{"compound": "β-SeSn", "method": "hybrid DFT (HSE06)", "calculated bandgap [eV]": 0.52, "expt.": "SeSn (orthorhombic (GeS-type, Pnma)): band gap = 0.99 eV (single crystal, 20 K, x-polarised optical absorption)"}
{"compound": "Ge₆Pr₂Zn₃", "space_group": "Cmcm, No. 63", "method": "DFT (r2SCAN)", "volume per atom [Å^3/atom]": 19.9, "expt.": "volume = 19.79 Å³/atom (293 K, diffraction)"}
{"compound": "Ba₃O₇Ti₂(001) surface", "space_group": "I4/mmm, No. 139", "method": "DFT (r2SCAN)", "E_vac − E_VBM [eV]": 3.36}
{"compound": "O₄SnTi(100) surface", "space_group": "Cmmm, No. 65", "system": "slab: large", "method": "the study of adsorption in HSE06+D4 (starting from r2SCAN's structures)", "E_ads of CO (HSE06+D4) [eV]": -0.78}